B19 AuTi martensite, at 7.5 GPa / EAM (force field) / volume 17.0 Å³/atom; vs observed: AuTi (Pm-3m) at ambient pressure: volume = 17.23 Å³/atom (diffraction)
GaAlAu<sub>2</sub>Se<sub>4</sub> (space group I222, no. 23) / r2SCAN+D3(BJ) / volume 24.0 Å³/atom
Ga5As4Sb (space group R-3m) / r2SCAN meta-GGA / volume 19.9 Å³/atom
CrOBrCl3 (space group P1) / r2SCAN+rVV10 / volume 21.2 Å³/atom
NiAgPd2Au2 (space group P3m1) / r2SCAN meta-GGA / volume 15.9 Å³/atom
Al<sub>5</sub>NiCuCo<sub>2</sub>Ru (space group Amm2, no. 38) / DFT (PBEsol) / volume 12.1 Å³/atom
MoTaCN (space group P3m1, no. 156), -0.5% biaxial strain in the (0001) plane / r2SCAN meta-GGA / volume 10.6 Å³/atom
CsCl-type ruthenium aluminide / LAK / volume 13.6 Å³/atom; vs observed: volume = 13.39 Å³/atom (diffraction)
InS (indium monosulfide) (space group Fm-3m, no. 225), at 1.5 GPa / MS-PBEl / volume 22.3 Å³/atom; vs observed: InS (Pnnm) at ambient pressure: volume = 23.29 Å³/atom (diffraction)
C<sub>2</sub>BiO<sub>3</sub> (space group C2/m, no. 12) / DFT-LDA / volume 13.2 Å³/atom
Ni<sub>7</sub>Pt<sub>5</sub> (space group Cm, no. 8) / DFT (PBEsol) / volume 12.5 Å³/atom
PdLa (space group P6<sub>3</sub>/mmc, no. 194) / r2SCAN+rVV10 / volume 26.4 Å³/atom
Al<sub>3</sub>Rh<sub>2</sub>Ru (space group P-3m1, no. 164) / r2SCAN+rVV10 / volume 13.1 Å³/atom
PdIn (space group P6/mmm) / r2SCAN meta-GGA / volume 20.3 Å³/atom
BaZrPd2Sb2 (space group P-3m1) / MS-PBEl / volume 24.8 Å³/atom
Ba2IrCuO6 (space group I4/m) / MACE-MPA-0 (machine-learned potential) / volume 14.1 Å³/atom